SrPdGe₃ [I4mm] was studied in r2SCAN, where its volume equals 21 Å³ per atom.

Within r2SCAN, K₂Ba₂Pt [R3̄m] is found to have a volume of 57 Å³ per atom.

Within r²SCAN+rVV10, AuI [Cmme] is found to have a volume of 32 Å³ per atom. Experimentally, AuI (P42/ncm) has a volume of 32.48 Å³/atom (diffraction).

AgGaGeSe4 [I-4] was studied in r²SCAN+rVV10, where its volume equals 25 Å³ per atom.

thorium monotelluride (ThTe) [Pm3̄m] was studied in r2SCAN, where its volume equals 29 Å³ per atom. Measurements on it find a volume of 28.02 Å³/atom (diffraction).

Within r²SCAN+D4, Li₃H(OH)₂ [P2₁/m] is found to have a volume of 10 Å³ per atom.

Sn2SiF8 [C2] was studied in rev-vdW-DF2, where its volume equals 14 Å³ per atom.

Within r2SCAN, La2Ti2O7 [Cmc21] is found to have a volume of 13 Å³ per atom. Measurements on La2Ti2O7 (P21) find a volume of 12.65 Å³/atom (diffraction).

CaAl₂Sb₂O₇ [R32] was studied in r2SCAN, where its volume equals 15 Å³ per atom.

MgIr3B [Pm-3m] was studied in r2SCAN, where its volume equals 14 Å³ per atom.

Within r²SCAN+rVV10, barium tetrafluoroborate (Ba(BF₄)₂) [C2/m] is found to have a volume of 12 Å³ per atom. Experimentally, it has a volume of 12.61 Å³/atom (200 K, diffraction).

Within r2SCAN, ThCoSb [P63mc] is found to have a volume of 23 Å³ per atom.

Within r2SCAN, CsHfO(AsO₄) [Pna2₁] is found to have a volume of 17 Å³ per atom.

Hg2Sn3S8 [C2/m] was studied in r²SCAN+rVV10, where its volume equals 23 Å³ per atom.

Within r²SCAN+rVV10, K₃Pt₂H₈ [P4/mmm] is found to have a volume of 15 Å³ per atom.

Within PBEsol, RbAlSiS₄ [I222] is found to have a volume of 27 Å³ per atom.